Cd3ZnO4 (P-43m), +1% biaxial strain in the (110) plane, other dimensions held by r2SCAN (remark: without LO-TO splitting) -> top zone-centre optical mode 492 cm-1
TaNb₂ (Cmcm, no. 63) by PET-MAD-S 1.6 (machine-learned potential) (remark: without LO-TO splitting) -> top zone-centre optical mode 177 cm-1
CdI2-type hafnium disulfide, ε_biax = +1.5% in the (0001) plane, all other strains zero by r2SCAN+D3(BJ) (remark: without LO-TO splitting) -> top zone-centre optical mode 329 cm-1 [experiment: unstrained HfS2 (P-3m1): highest zone-centre phonon 336 cm⁻¹ (single crystal, Raman scattering)]
ZrRh₂Cu (P4/mmm, no. 123) by HSE06 (remark: without LO-TO splitting) -> top zone-centre optical mode 220 cm-1
V₂RhC (R3m, no. 160) by PET-OMAD-S (machine-learned potential) (remark: without LO-TO splitting) -> top zone-centre optical mode 747 cm-1
B19 MoPt, +1% uniaxial deformation along [001] by PET-MAD-S 1.6 (machine-learned potential) (remark: without LO-TO splitting) -> top zone-centre optical mode 209 cm-1
Hg₆S₅Se (C2/m, no. 12) by SevenNet-l3i5 (machine-learned potential) (remark: without LO-TO splitting) -> top zone-centre optical mode 230 cm-1
L12 Fe₃Ga by HSE06 (remark: without LO-TO splitting) -> top zone-centre optical mode 288 cm-1